Computed values

When SnGe2S2O4 [P1] is calculated with r2SCAN, the a-axis lattice constant is 4.961 angstrom, the b-axis lattice constant is 5.909 angstrom, the cell parameter along the c axis is 5.997 angstrom, the mass density is 4.049 g cm⁻³ and the nearest-neighbor distance averaged over all atoms is 1.871 angstrom.

When Co4InZn [P-6m2] is calculated with LDA, the V/N is 12.0 A^3/atom.

We ran r2SCAN on HfTiW2N4O4 [Cm] (on the lattice of HfZrW2N4O4) and found that its calculated smallest direct gap is 1.692 eV.

When Rb2Cr2O7 [C2/c] (+3% uniaxial strain along [010]) is calculated with LDA (remark: doubtful), the average electron effective mass is 6.47 mₑ.

We ran PBEsol on GeSiO4 [I41md] and found that its lowest zone-center optical phonon frequency (negative if imaginary) is 185.0 cm^-1, its one-third of the trace of the high-frequency dielectric tensor is 3.873, its directionally averaged long-wavelength refractive index is 1.968 and its birefringence Δn (ne − no) is 0.069.

We ran PBEsol on AlGaAs2 [Cm] and found that its ΔHf is -0.37 eV/atom.

We ran PBEsol on a sheet of CdSiSeTe2 (-0.5% uniaxial strain in its plane, at right angles to a shortest lattice vector) (remark: doubtful) and found that its work function is 4.74 eV.

When K2TaSbO6 [Fm-3m] is calculated with PBEsol, the Poisson's ratio (Voigt–Reuss–Hill average) is 0.224, the longitudinal acoustic velocity (polycrystalline average) is 7.417 km/s, the polycrystalline transverse sound velocity is 4.424 km/s and the Debye temperature (elastic) is 627.0 K.

We ran PBEsol on FePdAgIn [F-43m] (at 4 GPa) and found that its calculated VBM–CBM gap is 0.00 eV.

When CdMg3S3Te [P3m1] (+2% biaxial strain in the (0001) plane, other dimensions held) is calculated with r2SCAN, the average electron effective mass is 0.24 mₑ.

We ran MACE-MPA-0 (machine-learned potential) on orthorhombic platinum monogermanide and found that its V/N is 16.8 A^3/atom. When it is measured, the volume is 16.08 Å³/atom (diffraction).

We ran optB86b-vdW on AgScO2 [P4/mmm] and found that its mean carrier speed at the Fermi energy is 2.168 10⁵ m/s.

When an ultrathin sheet of AgBP2S6 (-1.5% biaxial strain in its plane) is calculated with PBE0@PBE, the E_vac − E_VBM is 6.72 eV.

When Ti3SiO8 [P2/m] (-1.2% biaxial strain in the (001) plane) is calculated with PET-OMat-S (machine-learned potential), the V/N is 9.9 A^3/atom.

We ran MACE-MPA-0 (machine-learned potential) on Sb7As [R3m] and found that its stiffness matrix element C44 is 12.72 GPa, its Poisson's ratio (Voigt–Reuss–Hill average) is 0.328, its longitudinal acoustic velocity (polycrystalline average) is 2.983 km/s, its polycrystalline transverse sound velocity is 1.509 km/s and its Debye temperature (elastic) is 159.9 K.

We ran LDA on MnVNP [Cc] (+1.6% biaxial strain in the (001) plane, other dimensions held) and found that its calculated VBM–CBM gap is 0.00 eV.